DFT results

| compound | symmetry | functional | remark | average volume per atom [Å3/atom] | measured |
|---|---|---|---|---|---|
| NaHg<sub>2</sub>GaO<sub>4</sub> | I-42m | PBEsol | - | 15 | - |
| Fe<sub>6</sub>Co<sub>2</sub>PdPtNi<sub>2</sub> | Cm | PET-OMat-S (machine-learned potential) | - | 12 | - |
| Mn<sub>2</sub>Ni<sub>3</sub> | C2/m | MEAM (force field) | - | 12 | - |
| OsTe2 | Pnnm | PBEsol | - | 23 | OsTe2 (Pa-3): volume 21.81 Å³/atom (diffraction) |
| Rb<sub>4</sub>HClBr<sub>2</sub> | P2/m | PBEsol | - | 36 | - |
| Y<sub>4</sub>BSe<sub>3</sub> | Cmmm | r2SCAN-L | - | 23 | - |
| Ba<sub>2</sub>SrSnO | P4/mmm | r2SCAN+D3(BJ) | - | 31 | - |
| BeHg<sub>3</sub>S<sub>2</sub>Te<sub>2</sub> | Cm | HSE06 | - | 27 | - |
| BaCaAsF | P4/nmm | PBEsol | - | 26 | - |
| Cu2HfS3 | P21/m | PET-MAD-S 1.6 (machine-learned potential) | - | 19 | - |
| ordered ZnTe<sub>0.5</sub>Se<sub>0.5</sub> | P4mm | r2SCAN+rVV10 | - | 25 | - |
| NaCdAs | Pnma | WC | - | 22 | volume 22.71 Å³/atom (diffraction) |
| RbMnBr3 | P63/mmc | WC | not the ground state | 30 | volume 31.43 Å³/atom (diffraction) |
| 2H-silver | - | PBEsol | - | 17 | volume 17.81 Å³/atom (diffraction) |
| La4P4SeS3 | Pmn21 | r2SCAN | - | 24 | - |
| ordered LaRuGe<sub>0.5</sub>Si<sub>0.5</sub> | P4mm | PBEsol | - | 21 | - |